DFT results

crystal & symmetry & system & functional & remark & result & experimental value \\
\hline
NbW2MoSe8 & P-6m2 & - & GFN1-xTB (tight binding) & - & bulk elastic modulus 52 GPa & - \\
MgPt2Al & - & (001) film, about 10 Å thick (on the ordered crystal's own axes) & LDA+SOC & - & E_vac − EF 4.11 eV & - \\
Al2Ti & Cmcm, no. 63 & - & SevenNet-0 (machine-learned potential) & - & V/N 16.1 Å^3/atom & Al2Ti (Cmmm): volume 16.09 Å³/atom (diffraction) \\
GaIn2Sb3 & Cm, no. 8 & Cd_Ga, 1 in 5 & SevenNet-0 (machine-learned potential) & - & energy of substitution 0.04 eV & - \\
(001) rock-salt silver(I) chloride surface & - & 16.3 Å film & r2SCAN & - & γ_surf 0.23 J/m^2 & - \\
TiHfSi2O8 & I-4m2, no. 119 & neutral V_Si (site 1 of 2), 36-atom cell, from the pure elements & SevenNet-0 (machine-learned potential) & - & defect formation enthalpy ΔHf 12.67 eV & - \\
LiGaS2 & I-42d & (110) surface, 10.0 Å film & WC & - & IP 6.30 eV & - \\
Hf3Si3N8 & P-6, no. 174 & - & PBE & - & density 6.342 g/cm3; average nearest-neighbor distance ⟨dNN⟩ 1.837 Å; lattice constant a 8.360 Å; c-axis lattice parameter 3.165 Å; mean bond length at the Hf site for 4-fold coordination 2.028 Å & - \\
wurtzite InP & P63mc & (10-10) surface, 10.7 Å film & LDA & - & CBM depth below vacuum 4.29 eV & InP (zincblende, F-43m): electron affinity 4.35 eV (300 K) \\
Sn4Sr2PbBaO12 & P4/mmm, no. 123 & - & PBE & doubtful & orientationally averaged effective hole mass (harmonic average) 1.130 m₀ & - \\
alumotantite (aluminium tantalate) & - & (010) face, 16.9 Å film & PBE & - & CBM depth below vacuum 3.75 eV & - \\
(0001) SnMn3 surface & P63/mmc, no. 194 & 6.5 Å film & LDA & - & magnetization M 1.52 μB/atom & - \\
(001) calcium magnesium silicide surface & Pnma, no. 62 & 8.2 Å film & PBEsol & - & average nearest-neighbor distance ⟨dNN⟩ 2.751 Å; z_max − z_min of the slab's atomic positions 6.957 Å; minimum atomic pair distance r_min 2.653 Å & - \\
(110) zinc-blende gallium(III) nitride surface & - & 9.5 Å film & PBEsol+D3(BJ) & doubtful: it includes the strain energy of another functional's geometry & γ_surf 2.48 J/m^2 & - \\
HfTi2N3 & P-3m1 & - & PBEsol & without LO-TO splitting & highest phonon wavenumber at q = 0 (without LO–TO splitting) 577 cm⁻¹ & - \\
BaPbTi2O6 & I4mm & In substituting for Ti, 1 in 6 & PBEsol & - & lattice constant a 5.591 Å; c-axis lattice parameter 8.400 Å; mean dopant-site bond length (CN = 5) 2.101 Å; ΔV/V (per-atom volumes) 3.470 % & - \\
(100) rock-salt germanium monotelluride surface & - & 12.0 Å film & LDA & doubtful: it includes the strain energy of another functional's geometry & γ_surf 0.29 J/m^2 & - \\
lithium aluminum disulfide & R3m, no. 160 & neutral V_Al, 28-atom cell & HSE06@PBE & - & calculated energy gap between occupied and unoccupied states 1.481 eV; total magnetic moment per cell 1 Bohr magnetons; maximum site-projected spin moment 0.256 Bohr magnetons & - \\
Sn2S3Se & P3m1 & neutral S vacancy (site 1 of 3), 24-atom cell, from the pure elements & PBE+D3(BJ) & - & defect formation enthalpy ΔHf 1.82 eV & - \\
zinc-blende cuprous bromide & - & - & PBE+SOC & - & V/N 23.4 Å^3/atom & volume 23.03 Å³/atom (diffraction) \\
beta-Si3N4 & P63/m & (0001) surface, 4.4 Å film & r2SCAN+D3(BJ) & - & IP 5.99 eV & - \\
Zn2PI & P3m1 & (11-20) surface, 4.0 Å film & revPBE+D3 & - & IP 5.69 eV & - \\
Rh3LuB2 & P6/mmm, no. 191 & - & PBE & - & V/N 13.1 Å^3/atom & - \\
W2Nb2S5Se3 & P3m1, no. 156 & - & LDA & doubtful & density of states within about 0.4 eV of the Fermi energy 0.378 states/eV per atom & - \\
Ti2GeO6 & C222 & - & PBE & doubtful & orientationally averaged effective hole mass (harmonic average) 2.335 m₀ & - \\
(110) NiPtRu2 surface & P4mm, no. 99 & 9.5 Å film & PBE & - & density of states within about 0.2 eV of the Fermi energy 1.297 states/eV per atom & - \\
(100) TiSi2-type titanium digermanide surface & - & 6.3 Å film & MS2 & - & calculated bandgap 0.00 eV & bulk TiGe2 (Fddd): band gap 0 eV (metallic, no gap) \\
Zr4Se3S5 & P1 & - & HSE06 & doubtful: it includes the strain energy of another functional's geometry & mixing energy relative to ZrS2 and ZrSe2 in the P21/c structure 16.76 meV/atom & - \\
(110) CsCl-type ZnTi surface & - & 4.4 Å film & rSCAN & - & E_vac − EF 4.54 eV & - \\
(001) thorium digermanide surface & Cmcm, no. 63 & 7.9 Å film & PBEsol & - & γ_surf 1.11 J/m^2 & - \\
Fe2RuIrCe4Si4 & I-42m, no. 121 & - & SevenNet-l3i5 (machine-learned potential) & - & Hill-averaged shear modulus GH 31.71 GPa; VRH-averaged elastic modulus E 84.07 GPa; Γ-point frequency of the computational cell's topmost phonon branch 379.1 cm⁻¹; mixing energy relative to Ce2RuFeSi2 and Ce2IrFeSi2 in the P-4m2 structure 0.012 meV/atom & - \\
(11-20) ZnSiSb2 surface & P3m1, no. 156 & 8.6 Å film & PBE & doubtful: the gap is so narrow that the bands may be crossed or inverted & calculated bandgap 0.11 eV & - \\